Computed values

Task: estimate the PET-OMAD-S (machine-learned potential) result for ordered Sc3Al0.5Ga0.5Si2 in C2/m, #12 ((001) biaxial strain, ε = +1.6%).
Answer: average volume per atom 18.8 Å^3/atom

Q: What does DFT (LDA) give for InB3N4 in P-43m, #215?
A: The average volume per atom is 7.8 Å^3/atom.

When unstrained AlAs (F-43m) is measured, the volume is 22.67 Å³/atom (diffraction).
Q: What does DFT (LDA) give for zinc-blende aluminium arsenide ((001) biaxial strain, ε = -0.75%)?
A: The average volume per atom is 22.2 Å^3/atom.

Q: What does DFT-r2SCAN give for In4LiF5 in I4/m, #87?
A: The average volume per atom is 16.7 Å^3/atom.

Task: estimate the BEEF-vdW result for PtZr3S4Se2Te2 in P1, #1.
Answer: average volume per atom 26.9 Å^3/atom

Q: What does mBEEF give for Sn2SiC in P3m1, #156 ([0001] axis strained uniaxially by -1%)?
A: The average volume per atom is 21.4 Å^3/atom.

In experiments on HgBaO2 (P6322), the volume is 20.59 Å³/atom (diffraction).
Task: estimate the vdW-DF2 result for HgBaO2 in P6_3/mmc, #194.
Answer: average volume per atom 25.6 Å^3/atom

Q: What does DFT-r2SCAN give for B2 cobalt monosilicide?
A: The average volume per atom is 10.5 Å^3/atom.

Q: What does DFT-r2SCAN give for LiMgBO3 in P-1?
A: The average volume per atom is 9.5 Å^3/atom.

Task: estimate the DFT-PBEsol result for AgYPbS2Se in Cmcm, #63.
Answer: average volume per atom 23.0 Å^3/atom

Q: What does DFT-PBEsol give for TaWNb8 in P-1?
A: The average volume per atom is 17.3 Å^3/atom.

Q: What does SevenNet-l3i5 (machine-learned potential) give for CoAuS2 in R-3m, #166?
A: The average volume per atom is 17.3 Å^3/atom.